Calculated properties

hexagonal La2O3 (P-3m1); AM05; lattice parameter along the a axis 3.907 Å; lattice parameter c 6.064 Å [lab value: a = 3.94, c = 6.13 Å (hexagonal)]
orthorhombic perovskite neodymium gallate; revPBE+D3; lattice parameter along the a axis 5.570 Å; lattice parameter b 7.758 Å; lattice parameter c 5.444 Å [lab value: a = 5.498 Å (295 K, X-ray Bond method, on the paper's own axes)]
chalcopyrite zinc germanium phosphide; hybrid DFT (HSE06); lattice parameter along the a axis 5.469 Å; lattice parameter c 10.752 Å [lab value: a = 5.465 Å]
CrF2 (chromium(II) fluoride) (P21/c, #14); HSE06+D3 (remark: D3 may have made this false); lattice parameter along the a axis 3.544 Å; lattice parameter b 4.666 Å; lattice parameter c 5.513 Å; unit-cell angle β 122.21 degrees [lab value: a = 3.513, b = 4.713, c = 5.565 Å (293 K, powder XRD, on the paper's own axes)]
cubic perovskite CsCaCl3 (Pm-3m); DFT (PBE); lattice parameter along the a axis 5.461 Å [lab value: a = 5.399 Å (cubic perovskite, 260 K, neutron powder diffraction)]
Li2SiO3 (lithium metasilicate) (Cmc21, #36); r2SCAN+D4; lattice parameter along the a axis 9.319 Å; lattice parameter b 5.342 Å; lattice parameter c 4.650 Å [lab value: a = 9.36, b = 5.395, c = 4.675 Å (diffraction, on the paper's own axes)]
AlB2-type manganese diboride (P6/mmm, #191); vdW-DF3-opt2; lattice parameter along the a axis 2.987 Å; lattice parameter c 2.935 Å [lab value: a = 3.007, c = 3.037 Å (AlB2 type)]
KIn(TeO3)2 (Pnma, #62); MS2; lattice parameter along the a axis 13.345 Å; lattice parameter b 5.847 Å; lattice parameter c 8.309 Å [lab value: a = 13.304, b = 5.834, c = 8.251 Å (298 K, diffraction, on the paper's own axes)]
CdCl2-type nickel chloride (R-3m, #166); LAK; lattice parameter along the a axis 3.535 Å; lattice parameter c 17.377 Å [lab value: a = 3.478, c = 17.41 Å]
FeGa3 (iron trigallide) (P42/mnm, #136); RPBE; lattice parameter along the a axis 6.320 Å; lattice parameter c 6.638 Å [lab value: a = 6.267, c = 6.56 Å (tetragonal, powder XRD)]
rutile ZnF2 (P42/mnm); r2SCANh; lattice parameter along the a axis 4.693 Å; lattice parameter c 3.120 Å [lab value: a = 4.72, c = 3.14 Å (rutile)]
BiCdO2Cl (P21/m, #11); revTPSS; lattice parameter along the a axis 6.085 Å; lattice parameter b 4.181 Å; lattice parameter c 7.606 Å; unit-cell angle β 100.51 degrees [lab value: a = 7.588, b = 4.14, c = 6.059 Å (293 K, powder X-ray diffraction, on the paper's own axes)]
chalcopyrite copper gallium telluride (I-42d, #122); LAK; lattice parameter along the a axis 6.157 Å; lattice parameter c 12.260 Å [lab value: a = 6 Å (chalcopyrite, 300 K)]
ThOTe (thorium oxytelluride) (P4/nmm, #129); optB86b-vdW; lattice parameter along the a axis 4.132 Å; lattice parameter c 7.578 Å [lab value: a = 4.118, c = 7.549 Å (PbFCl type)]
C15 LaPt2; rev-vdW-DF2; lattice parameter along the a axis 7.811 Å [lab value: a = 7.776 Å (C15)]
LiClO4 (Pnma); r2SCANh; lattice parameter along the a axis 8.633 Å; lattice parameter b 6.763 Å; lattice parameter c 4.813 Å [lab value: a = 8.645, b = 6.851, c = 4.825 Å (173 K, diffraction, on the paper's own axes)]
Ag2MoI4O14 (C2/c, #15); r2SCAN+D4; lattice parameter along the a axis 12.497 Å; lattice parameter b 5.635 Å; lattice parameter c 17.385 Å; unit-cell angle β 99.35 degrees
triclinic CuWO4 (P-1); r2SCAN0; lattice parameter along the a axis 4.705 Å; lattice parameter b 4.847 Å; lattice parameter c 5.825 Å; interaxial angle alpha 88.27 degrees; unit-cell angle β 82.41 degrees; unit cell angle ∠(a, b) 87.27 degrees [lab value: a = 4.71, b = 5.845, c = 4.888 Å (on the paper's own axes)]
hexagonal yttrium disilicide; RPBE; lattice parameter along the a axis 4.130 Å; lattice parameter c 3.994 Å [lab value: a = 3.85, c = 4.14 Å (AlB2 type)]
SiB6 (Pm-3m); revPBE+D3 (remark: D3 may have made this false); lattice parameter along the a axis 4.089 Å [lab value: a = 4.13 Å (diffraction)]
NaAsSe2 (Pbca, #61); LAK; lattice parameter along the a axis 5.952 Å; lattice parameter b 24.543 Å; lattice parameter c 12.059 Å [lab value: a = 5.83, b = 24.27, c = 11.82 Å (diffraction, on the paper's own axes)]
Re4Si7 (Cm, #8); vdW-DF3-opt2; lattice parameter along the a axis 23.218 Å; lattice parameter b 3.152 Å; lattice parameter c 8.318 Å; unit-cell angle β 92.83 degrees
berndtite (tin disulfide) (P-3m1, #164); hybrid DFT (HSE06); lattice parameter along the a axis 3.660 Å; lattice parameter c 7.018 Å [lab value: a = 3.64 Å (hP3)]
wolframite InTaO4 (P2/c); optB86b-vdW; lattice parameter along the a axis 4.854 Å; lattice parameter b 5.830 Å; lattice parameter c 5.188 Å; unit-cell angle β 91.28 degrees [lab value: a = 4.832 Å (powder XRD, on the paper's own axes)]
C15 ScAl2 (Fd-3m); r2SCAN+D3; lattice parameter along the a axis 7.514 Å [lab value: a = 7.58 Å (Cu2Mg type)]
orthorhombic platinum silicide (Pnma, #62); BLYP; lattice parameter along the a axis 5.874 Å; lattice parameter b 3.696 Å; lattice parameter c 6.073 Å [lab value: a = 5.577, b = 3.587, c = 5.916 Å (diffraction, on the paper's own axes)]
BiPS4 (bismuth thiophosphate) (Ibca, #73); DFT (r2SCAN); lattice parameter along the a axis 11.224 Å; lattice parameter b 10.666 Å; lattice parameter c 19.848 Å [lab value: a = 10.601, b = 11.112, c = 19.661 Å (diffraction, on the paper's own axes)]
jeppeite (K2Ti6O13) (C2/m); vdW-DF-cx; lattice parameter along the a axis 15.566 Å; lattice parameter b 3.794 Å; lattice parameter c 9.114 Å; unit-cell angle β 99.66 degrees
hexagonal nickel(II) sulfide; BEEF-vdW; lattice parameter along the a axis 3.487 Å; lattice parameter c 5.329 Å [lab value: a = 9.616 Å (hexagonal)]
ilmenite-type cobalt titanate; DFT (r2SCAN); lattice parameter along the a axis 5.058 Å; lattice parameter c 13.843 Å [lab value: a = 5.066, c = 13.918 Å (ilmenite type, 298 K, X-ray diffraction)]
Tl2Cu2SnS4 (Ibam, #72); hybrid DFT (HSE06); lattice parameter along the a axis 5.388 Å; lattice parameter b 11.495 Å; lattice parameter c 13.635 Å [lab value: a = 5.379, b = 11.268, c = 13.413 Å (175 K, diffraction, on the paper's own axes)]
BaSnS2 (P21/c, #14); AM05; lattice parameter along the a axis 6.077 Å; lattice parameter b 12.242 Å; lattice parameter c 6.250 Å; unit-cell angle β 95.93 degrees [lab value: a = 6.092, b = 12.162, c = 6.246 Å (monoclinic, P21/c setting, powder XRD, on the paper's own axes)]